DFT results

Q: What does rSCAN give for TlPbTeBr [R3m]?
A: The calculated energy band gap is 1.3 eV.

Task: estimate the r²SCAN-L result for Al5N4Sb [I-4m2, #119].
Answer: calculated energy band gap 0.0 eV

Task: estimate the HSE06 result for TiFe3Al2 [P4/mmm, #123].
Answer: calculated energy band gap 0.0 eV

Task: estimate the PBEsol result for HfIr [P4/mmm, #123].
Answer: calculated energy band gap 0.0 eV

Task: estimate the HSE06 result for α-vanadium pentoxide ((100)-plane biaxial strain: +1.5%).
Answer: calculated energy band gap 3.5 eV
Experiment gives unstrained V2O5 (orthorhombic layered (Pmmn)) an optical gap of 2.3 eV (single crystal, 300 K, transmission EELS).

Task: estimate the HSE06 result for Al4P3N [R3m, #160].
Answer: calculated energy band gap 1.2 eV

Task: estimate the r²SCAN result for NiPt2Au9 [C2/m, #12] ((001)-plane biaxial strain: +1.5%).
Answer: calculated energy band gap 0.0 eV

Task: estimate the HSE06 result for InAsO3 [R3m, #160].
Answer: calculated energy band gap 4.2 eV

Task: estimate the HSE06 result for LaYTa2O8 [P2, #3].
Answer: calculated energy band gap 5.7 eV

Task: estimate the WC result for HgZnSSe [P63mc, #186] (remark: doubtful: the gap is so narrow that the bands may be crossed or inverted).
Answer: calculated energy band gap 0.1 eV

Task: estimate the r²SCAN+rVV10 result for nickel dioxide [P63mc, #186] ((0001)-plane biaxial strain: +1.5%).
Answer: calculated energy band gap 1.3 eV

Task: estimate the DD-r²SCANH result for RbAlBr3Cl3 [P1].
Answer: calculated energy band gap 5.1 eV

Task: estimate the evGW@r²SCAN result for GaMoO4F [P4/nmm, #129] (at p = 12 GPa).
Answer: calculated energy band gap 6.4 eV

Task: estimate the B3LYP result for BaWS4 [I41/a, #88].
Answer: calculated energy band gap 2.7 eV

Task: estimate the HSE03 result for Al2BAs3 [Imm2, #44] ((100)-plane biaxial strain: -0.5%).
Answer: calculated energy band gap 1.3 eV

Task: estimate the HSE12 result for CSi3 [P2/m, #10].
Answer: calculated energy band gap 0.0 eV

Task: estimate the HSE06 result for Mg2HgZn2O5 [R3m, #160] (at p = 12 GPa).
Answer: calculated energy band gap 1.3 eV

Task: estimate the WC result for Hf3Si2 [P4/mbm, #127] ((001)-plane biaxial strain: -0.5%).
Answer: calculated energy band gap 0.0 eV

Task: estimate the HSE06 result for MgIn2GeN4 [I-42m, #121].
Answer: calculated energy band gap 2.0 eV

Task: estimate the HSE06 result for BaAg2TiF8 [P2/m] (at 8 GPa).
Answer: calculated energy band gap 3.4 eV

Q: What does r²SCAN give for barium telluride [Pm-3m, #221] (at p = 1.5 GPa)?
A: The calculated energy band gap is 1.1 eV.

Q: What does HSE06 give for Rb2TiCl2I4 [C2/m, #12]?
A: The calculated energy band gap is 2.0 eV.

Task: estimate the HISS+SOC result for Mg2Ta2O7 [Fd-3m, #227].
Answer: calculated energy band gap 5.3 eV

Task: estimate the optB88-vdW result for CsVI6 [C2/m, #12].
Answer: calculated energy band gap 0.0 eV